First-principles data

1. BaCdBiH in P4/nmm: hybrid DFT (HSE06) calculated E_gap 0.4 eV
2. ZrTiNb4Cd2 in P-4m2, 1 + 1 superlattice: DFT (PBEsol) bulk modulus K 146 GPa
3. InCu5 in P-3m1: DFT (r2SCAN) E_form 0.2 eV per atom
4. Sc2CuAl3 in P3m1: DFT (PBEsol) average DOS within approximately ±0.4 eV of the Fermi level 0.600 states/eV per atom
5. VCuIn in P4/nmm: OFR2 (remark: doubtful: it includes the strain energy of another functional's geometry) E_form 0.0 eV per atom
6. ZrTiSi in P4/nmm, 1 + 1 superlattice: PET-MAD-S 1.6 (machine-learned potential) Voigt–Reuss–Hill shear modulus 48.47 GPa, aggregate Young's modulus Y (VRH) 127.4 GPa, elastic stiffness constant C11 134.2 GPa, elastic stiffness constant C12 107.1 GPa, elastic stiffness constant C13 70.46 GPa, elastic stiffness constant C33 291.9 GPa
7. La2CoPdGe4Si2 in P4mm, 2 + 2 superlattice: WC (remark: doubtful: it includes the strain energy of another functional's geometry) E_form -0.7 eV per atom
8. C15 NbCr2 in Fd-3m: DFT (r2SCAN) lattice constant a 6.898 Å, ρ 7.970 g/cm³, mean nearest-neighbour distance 2.579 Å, Nb–neighbour distance averaged over the 16 closest atoms 2.891 Å [experimental value: a = 6.99 Å (MgCu2 type), density = 7.7 g/cm³ (C15, 298 K)]
9. Pd3CuAgSb in Pmma, 2 + 2 superlattice: DFT (r2SCAN) E_form -0.2 eV per atom
10. Mo in Im-3m: EAM (force field) mean atomic volume 16 Å^3/atom [experimental value: volume = 15.57 Å³/atom (diffraction)]
11. YCu4In in F-43m: DFT (r2SCAN) mean atomic volume 15 Å^3/atom
12. Zr2Co in I4/mmm: WC average DOS within approximately ±0.4 eV of the Fermi level 1.154 states/eV per atom, spin polarisation in the vicinity of the Fermi level -9.87 %, largest single-site spin moment (m_max) 0.815 μB
13. CaCdSi2O6 in P4/mmm, 1 + 1 superlattice: DFT (PBEsol) bulk modulus K 239 GPa
14. MnP-type NiSi in Pnma: DFT (PBEsol) average DOS within approximately ±0.4 eV of the Fermi level 0.270 states/eV per atom
15. TaSeS in P3m1, 3 + 3 superlattice: MS-B86bl average DOS within approximately ±0.4 eV of the Fermi level 0.476 states/eV per atom
16. calcium peroxide in I4/mmm: hybrid DFT (HSE06) ρ 3.251 g/cm³, lattice constant a 3.279 Å, unit-cell parameter c 6.848 Å, Ca–neighbour distance averaged over the 10 closest atoms 2.484 Å [experimental value: density = 3.23 g/cm³, a = 3.54, c = 5.91 Å (C11)]
17. ditungsten boride in I4/mcm: DFT (r2SCAN) E_form -0.3 eV per atom [experimental value: formation enthalpy = -65.3 kJ/mol, or -0.226 eV/atom (tetragonal C16 CuAl2-type, 298 K)]
18. NbC in P-6m2: SCAN average DOS within approximately ±0.4 eV of the Fermi level 0.727 states/eV per atom
19. gallium(II) selenide, sheet, two layers, turned 180°, Se over Se: r2SCAN+D3(BJ) interlayer binding energy of the bilayer 0.164 J/m2
20. Na2SrCaSb2 in P-4m2, 4 + 4 superlattice: PET-MAD-S 1.6 (machine-learned potential) mean atomic volume 35 Å^3/atom
21. Sn4S4Se3Te in P3m1: rev-vdW-DF2 E_form -0.4 eV per atom
22. CaLaGa4 in F-43m: hybrid DFT (HSE06) E_form -0.5 eV per atom
23. LaFeC2 in Cc: DFT (r2SCAN) magnetization M 0.3 μB/atom
24. SrPb2 in P-3m1: PET-OMAD-S (machine-learned potential) E_form -0.4 eV per atom